DFT results

compound & space group & system & lab value & theory & remark & result \\
\hline
Li2Ba2Mg2Al2GeSiN8 & P-4 & - & - & DD-r²SCANH with spin-orbit coupling & - & calculated band gap E_g 4.2 eV \\
Ta4Mo9Sb2As2 & C2/m & no spin & - & DFT (r2SCAN) & - & formation energy from the elements -0.1 eV per atom \\
monoclinic B4C & No. 8 & - & B4C (rhombohedral, R-3m): band gap 2.1 eV (298 K, listed as direct) & hybrid DFT (HSE06) & - & calculated minimum direct energy gap 4.14 eV \\
HfNI & R-3m & - & - & DFT (r2SCAN) & - & density 8.25 g/cm³; E_hull (compound itself excluded from the hull) 66 meV per atom; energy of cohesion 5.73 eV per atom \\
rhombohedral KGe2As3O12 & No. 148 & - & - & DFT (PBEsol) & - & bulk modulus 68 GPa \\
triclinic Sn4Zn3CdN8 & No. 1 & - & - & r²SCAN+rVV10 & - & formation energy from the elements -0.1 eV per atom \\
hexagonal Cd3Pt2Cs & No. 191 & - & - & DFT (r2SCAN) & - & shear modulus G 19 GPa; tensile modulus 51 GPa \\
orthorhombic Pt2Sr3O7 & No. 36 & - & - & hybrid DFT (HSE06) & - & calculated band gap E_g 1.9 eV \\
double perovskite BiNaCs2Br6 & - & - & - & hybrid DFT (HSE06) & - & calculated minimum direct energy gap 4.10 eV; calculated energy gap including spin-orbit interaction 3.11 eV \\
Y2Mo3O12 & C2/c & Tc on Mo's site & - & the study of a defect in HSE06 (with r²SCAN's lattice and size correction) & - & dopant donor ionisation energy from the conduction-band edge calculated with HSE06 2.05 eV; HSE06 defect acceptor level above the VBM 3.69 eV; HSE06-calculated depth ΔE of the deepest defect level from the closer of E_c and E_v 2.05 eV \\
monoclinic Ca4Ag4Bi4Ge4O3H3Se14Cl & No. 11 & - & - & r²SCAN+rVV10 & - & formation energy from the elements -0.9 eV per atom \\
tetragonal AlGa2Ti3 & No. 123 & - & - & DFT (r2SCAN) & - & bulk modulus 126 GPa \\
TaPt6Cu2 & P-31m & - & - & DFT (r2SCAN) & - & average volume per atom 15 A^3/atom \\
orthorhombic NbHf2O2N3 & No. 63 & Al_Hf & - & the study of a defect (r²SCAN, against HSE06's band edges) & - & energy of formation of the defect with the Fermi energy at the gap centre, in the growth limit that favours it 2.09 eV \\
hexagonal Pd2NiHf & No. 194 & V_Ni× & - & DFT (r2SCAN) & - & change in net magnetic moment per vacancy 0.00 μB \\
La3InSe6 & Cmc21 & (131) surface & - & r²SCAN+rVV10 & - & γ_surf 0.7 J m⁻² \\
In2Ga4S9 & Cmc21 & - & - & r²SCAN+rVV10 & - & net spin moment 0.0 μB/atom \\
cubic PdFe3 & No. 223 & - & PdFe3 (Pm-3m): volume 13.91 Å³/atom (diffraction) & DFT (r2SCAN) & - & average volume per atom 13 A^3/atom \\
trigonal ScHo3Li4Te8(0001) surface & No. 164 & - & - & r²SCAN+rVV10 & 4f levels left out & electron affinity E_ea calculated with a semilocal XC functional 2.61 eV; ionisation energy I at the semilocal level 3.64 eV \\
monoclinic Ta2Sn2O7 & No. 13 & - & Ta2Sn2O7 (Fd-3m): volume 13.08 Å³/atom (diffraction) & DFT (r2SCAN) & - & average volume per atom 16 A^3/atom \\
tetragonal Mg5Pb5Ag8Li2S20 & No. 82 & - & - & r²SCAN+rVV10 & - & net spin moment 0.0 μB/atom \\
NaSrWReO8 & I-4 & - & - & DFT (r2SCAN) & - & density 5.89 g/cm³; E_hull (compound itself excluded from the hull) 22 meV per atom; energy of cohesion 5.84 eV per atom \\
Lu2Pt2O7 & Fd-3m & ion: Cu, by: interstitial, directions: 1 & - & a search for hops corrected in HSE06 (with a learned potential, which alone relaxed some or all structures) & here with no correction for the supercell's size & HSE06-calculated migration energy E_m of Cu_i along the easiest route 2.25 eV \\
trigonal Pd2S & No. 164 & face: (0 0 1) & - & RPBE & on (0001) & DFT-RPBE potential of zero charge (pzc) 0.47 V; EDL capacitance calculated with the RPBE functional 13.1 μF/cm² \\